CdZnTe2 (P3m1), -1.6% biaxial strain in the (0001) plane | PBE | lattice strain Δd/d0 of the (0001) planes: 1.000 %
Mg2SiGeO6 (R3), (0001) biaxial strain, ε = +1.5% | LDA | E(ε) − E(0): 6.131 meV per atom | direction-averaged in-plane stress σip (positive for tension): 7.483 GPa
NbTiI8 (C2) | MACE-MPA-0+D3(BJ) (machine-learned potential) | volume per atom: 37 Å^3/atom
HfSiO4 (F-43m) | PBEsol (remark: without LO-TO splitting) | highest Γ-point phonon frequency: 1071 cm-1 [experiment: HfSiO4 (I41/amd): highest zone-centre phonon 1018 cm⁻¹ (Raman spectroscopy)]
SnAgAu2 (P-6m2) | PBEsol | heat of formation: 0.0 eV atom⁻¹
BiSnSbS4, ultrathin sheet | PBE (remark: doubtful) | electron affinity χ: 5.3 eV
MgZnSe2 (R3m) | PBE (remark: without LO-TO splitting) | highest Γ-point phonon frequency: 283 cm-1
Ni4Pt2Fe (R-3m) | PBE | volume per atom: 13 Å^3/atom